Within vdW-DF-cx, MnFe2Ni9 (Cmmm, #65) is found to have a magnetization M of 1.21 μB per atom.
Within DFT (PBE), PdNi3 (Pmmm, #47) is found to have a magnetization M of 0.57 μB per atom. Measurements on Ni0.75Pd0.25 (alloy, Fm-3m) find a saturation moment per atom of 0.59 μB.
Within WC, VFeSb (F-43m, #216) (cell parameters taken from NbFeSb) is found to have a magnetization M of 0.00 μB per atom.
TiZr2Se6 (Immm, #71) was studied in WC, where its magnetization M equals 0.07 μB per atom.
FePtNi (P3m1, #156) was studied in DFT (PBEsol), where its magnetization M equals 1.24 μB per atom.
Fe3Co3S8 (R-3m, #166) (biaxially strained by +3% in the (0001) plane) was studied in DFT-LDA, where its magnetization M equals 0.27 μB per atom.
Within DFT (PBE), Y3MnB7 (Cmcm, #63) is found to have a magnetization M of 0.01 μB per atom.
Within DFT-LDA, Hf3CrN4 (Pm-3m, #221) is found to have a magnetization M of 0.37 μB per atom.
rhombohedral BiFeO3 (R3c) (+1.2% biaxial strain in the (0001) plane) was studied in DFT (PBE), where its magnetization M equals 0.00 μB per atom. As measured, BiFeO3 (perovskite) has a saturation moment per atom of 0.01 μB (in a saturating field, 5 K, weak ferromagnetism of canted antiferromagnet, epitaxial film, SQUID magnetometry).
Within r2SCAN meta-GGA, Hf3ReS4Se4 (P3m1, #156) (under 4 GPa) is found to have a magnetization M of 0.00 μB per atom.
ordered Ta0.5Nb0.5Co2 (F-43m, #216) (uniaxial [001] strain of +2%, laterally clamped) was studied in DFT (PBEsol), where its magnetization M equals 0.15 μB per atom.
Within DFT (PBEsol), LiNbO3-type GaFeO3 (R3c) (remark: not the ground state) is found to have a magnetization M of 0.99 μB per atom. When GaFeO3 (orthorhombic Pc2_1n, Pna21) is measured, the saturation moment per atom is 0.09 μB (ceramic, 5 K, vibrating sample magnetometry).
B2 TiAu (Pm-3m, #221) was studied in r2SCAN meta-GGA, where its magnetization M equals 0.55 μB per atom.
Within r2SCAN meta-GGA, MnRh (Pm-3m) is found to have a magnetization M of 2.07 μB per atom.
Within DFT (PBE), TiVCo2 (Pmm2, #25) (cell parameters taken from TiTaCo2) is found to have a magnetization M of 0.15 μB per atom.
Sr2Sc2CoO6 (Cmce, #64) was studied in PBE+U, where its magnetization M equals 0.25 μB per atom.